{"compound": "Sn2Fe3V3", "space_group": "P-6m2", "system": "+1.5% uniaxial strain along [0001]", "method": "DFT (PBE)", "D(E) averaged from about 0.2 eV below to about 0.2 eV above E_F [states/eV per atom]": 0.838, "spin polarization around the Fermi energy [%]": 8.75, "highest spin moment of any atom [μ_B]": 2.084, "elastic strain energy [meV atom⁻¹]": 1.561, "longitudinal stress in uniaxial tension (+) or compression (−) [GPa]": 2.493}
{"compound": "ordered Ga0.6Al0.4P", "space_group": "Cm", "method": "SevenNet-0 (machine-learned potential)", "V/N [Å³ per atom]": 20.9}
{"compound": "stishovite (silica)", "method": "DFT (PBEsol)", "remark": "doubtful: the result may have an error that comes from the set-up or the analysis", "isotropic shear modulus μ (Hill approximation) [GPa]": 135.8, "polycrystalline Young's modulus (Hill) [GPa]": 351.4, "elastic stiffness constant C11 [GPa]": 319.5, "elastic stiffness constant C12 [GPa]": 282.4, "observed": "shear modulus 220 GPa (stishovite, 298 K, Voigt-Reuss-Hill average), Young's modulus 536.2 GPa (stishovite), C11 453 GPa (stishovite (rutile structure), 298 K), C12 211 GPa (stishovite (rutile structure), 298 K)"}
{"compound": "AgCd", "space_group": "Fd-3m", "method": "r2SCAN meta-GGA", "V/N [Å³ per atom]": 18.9, "observed": "AgCd (Pm-3m): volume 18.46 Å³/atom (diffraction)"}
{"compound": "PbZrSr2S6", "space_group": "P-3m1", "system": "at 4.5 GPa", "method": "HSE06 hybrid DFT", "calculated band gap E_g [eV]": 0.00}
{"compound": "CdSc2SnO6", "space_group": "P-3m1", "method": "rev-vdW-DF2", "remark": "doubtful: the gap is so narrow that the bands may be inverted", "electron band mass [mₑ]": 0.55}
{"compound": "Zn6S3SeTe2", "space_group": "P3m1", "method": "DFT (PBEsol)", "enthalpy of formation [eV/atom]": -0.59}
{"compound": "Mg3Mn3CrO8", "space_group": "C2/m", "method": "PBE+U", "V/N [Å³ per atom]": 10.7}
{"compound": "Al2GaYO6", "space_group": "R3", "method": "PBE0@PBE", "calculated band gap E_g [eV]": 6.52}
{"compound": "InGaP2", "space_group": "P4/mmm", "method": "SevenNet-0 (machine-learned potential)", "V/N [Å³ per atom]": 21.9}
{"compound": "InScLa2O6", "space_group": "P21/c", "system": "+2.4% biaxial strain in the (001) plane", "method": "DFT (PBEsol)", "V/N [Å³ per atom]": 13.8}
{"compound": "Zr2HfO6", "space_group": "Immm", "system": "at 3 GPa", "method": "DFT (PBEsol)", "cell parameter a [angstrom]": 3.559, "b-axis lattice constant [angstrom]": 5.033, "length of lattice vector c [angstrom]": 10.68, "volumetric mass density [g/cm3]": 7.937, "average nearest-neighbor distance [angstrom]": 2.172, "minimum first-shell distance around Zr [angstrom]": 2.183}
{"compound": "NiPtCo2Fe2", "space_group": "P4mm", "method": "SCAN", "highest spin moment of any atom [μ_B]": 3.038}
{"compound": "O3-sodium cobalt oxide", "method": "SevenNet-l3i5 (machine-learned potential)", "V/N [Å³ per atom]": 9.9}
{"compound": "V4GaS8", "space_group": "F-43m", "method": "SCAN", "net magnetic moment μ [μB per atom]": 0.38, "observed": "saturation moment per atom 0.062 μB"}
{"compound": "ordered GaAs0.75P0.25", "space_group": "P-43m", "method": "CHGNet 0.3.0 (machine-learned potential)", "V/N [Å³ per atom]": 22.9}